First-principles data

PET-OMat-S (machine-learned potential) predicts that TiCo4Al3 (P4/mmm) ((110) plane strained biaxially by +1.2%) has a volume of 12.2 Å³/atom.
PBEsol predicts that Sn5STe4 (R3m) ((11-20) plane strained biaxially by +1%) has an energy relative to the unstrained cell of 1.169 meV/atom and a mean in-plane stress, positive in tension of 0.656 GPa.
PBE+U gives Gd3Pd6Sb5 (Pmmn) a net magnetic moment of 0.51 μB/atom.
PBEsol predicts that Sb3P5O14 (P-1) has a volume of 15.9 Å³/atom.
r2SCAN gives SrAl2S4 (I422) a volume of 23.6 Å³/atom.
r2SCAN predicts that V2WSi6 (C222) (uniaxial [001] strain of +2%, laterally clamped) has a mean distance to the nearest neighbour of 2.511 Å, a shortest distance from W to its first shell of neighbours of 2.581 Å and a longest distance from W to its first shell of neighbours of 2.657 Å.
r2SCAN+rVV10 gives C5H3At2N (Fmm2) a volume of 16.4 Å³/atom.
GFN1-xTB (tight binding) gives SnSi4C3Ge2 (Imm2) ((100) plane strained biaxially by +1%) a volume of 16.6 Å³/atom.
RPA@r2SCAN predicts that GeSe (P6_3/mmc) (under 2 GPa) has an enthalpy relative to the rocksalt structure of 84.16 meV/atom.
PBEsol gives NiMo2Si2 (C2/m) (+1% uniaxial strain along [001]) a volume of 13.2 Å³/atom.
r2SCAN gives PbCdSn2SeS3 (Cm) (remark: doubtful: it includes the strain energy of another functional's geometry) a formation energy of -0.53 eV/atom.
r2SCAN predicts that Cs2PtCl4IBr (I4mm) has a mean electron effective mass of 0.57 m_e.
PBEsol gives Sr3GeO (Pnma) (-2.4% uniaxial strain along [010]) a volume of 24.9 Å³/atom. In the lab, unstrained Sr3GeO (Pnma) shows a volume of 25.73 Å³/atom (diffraction).
B3PW91 gives B2PN (P-6m2) (0% unlike-species pairs, Pmm2 ordering) (remark: doubtful: it includes the strain energy of another functional's geometry) an energy relative to the Amm2 order of 426.9 meV/atom.
r2SCAN predicts that Au5Si (Amm2) has a density of states within about 0.2 eV of the Fermi level of 0.288 states/eV per atom.
r2SCAN+rVV10 predicts that Ti2S3Te (P3m1) (under 6 GPa) has a volume of 18.9 Å³/atom.